Calculated properties

Within DFT-r2SCAN, PtIrSr2C2 [Pmmm, no. 47] is found to have a D(E) averaged from about 0.4 eV below to about 0.4 eV above EF of 0.367 states/eV per atom and a highest phonon frequency at q = 0 for the cell used in the calculation of 968.1 cm⁻¹.
Pb3SnGe4 [P3m1, no. 156] was studied in DFT-PBEsol, where its ΔHf equals 0.25 eV/atom.
perovskite AlTi3C was studied in DFT-r2SCAN, where its Poisson's ratio (Hill) equals 0.230, its longitudinal sound speed in the polycrystalline material equals 8.522 km s⁻¹, its isotropic aggregate VS equals 5.045 km s⁻¹ and its θD from the mean sound velocity equals 682.1 K. In the lab, AlTi3C (Pm-3m) shows a Poisson's ratio of 0.25 (powder).
Within AM05, CoIrSrSi2 [I-4m2, no. 119] is found to have a ΔHf of -0.72 eV/atom.
Cd3STe2 [P-3m1, no. 164] was studied in HISS, where its calculated energy gap equals 0.00 eV.
Within DFT-HSE06, InGa3S6 [R3, no. 146] is found to have a calculated minimum direct energy gap of 1.599 eV.
CaIn2Si2 [P-3m1] was studied in OFR2, where its ΔHf equals -0.19 eV/atom.
Within HISS, HgPtTi [P4/nmm, no. 129] (+3.6% shear strain between [100] and [001]) is found to have a calculated energy gap of 0.00 eV.
Within PET-OMAD-S (machine-learned potential), Al2IrRu2Mo [I4mm, no. 107] is found to have a ΔHf of -0.54 eV/atom.
Within BEEF-vdW, SnInLaY [F-43m, no. 216] is found to have a D(E) averaged from about 0.2 eV below to about 0.2 eV above EF of 0.879 states/eV per atom and an average Fermi velocity of 3.892 10⁵ m/s.
Within rVV10, Hf2SeS3 [P-3m1, no. 164] is found to have a calculated energy gap of 0.68 eV.
Within MS-B86bl, Pt4VMnNb2 [Cmmm, no. 65] (remark: doubtful: it includes the strain energy of another functional's geometry) is found to have a ΔHf of -0.67 eV/atom.
AuTi4C2Sb [P-6m2, no. 187] was studied in DFT-PBEsol, where its electrical resistivity at 300 K equals 35.8 μΩ-cm.
Within DFT-HSE06, AgGa4AlTe8 [P-42m] (remark: without LO-TO splitting) is found to have a highest phonon wavenumber at q = 0 (without LO–TO splitting) of 318 cm⁻¹.
Within HISS+SOC, Zn4AuPd3 [P4/mmm, no. 123] is found to have a D(E) averaged from about 0.2 eV below to about 0.2 eV above EF of 0.192 states/eV per atom.
Within PET-OMat-S (machine-learned potential), In2KCsO2 [Cm, no. 8] (+1.2% shear strain between [001] and [010]) is found to have an energy difference ΔE with respect to the unstrained lattice of 0.177 meV atom⁻¹ and a stress in shear of 0.163 GPa.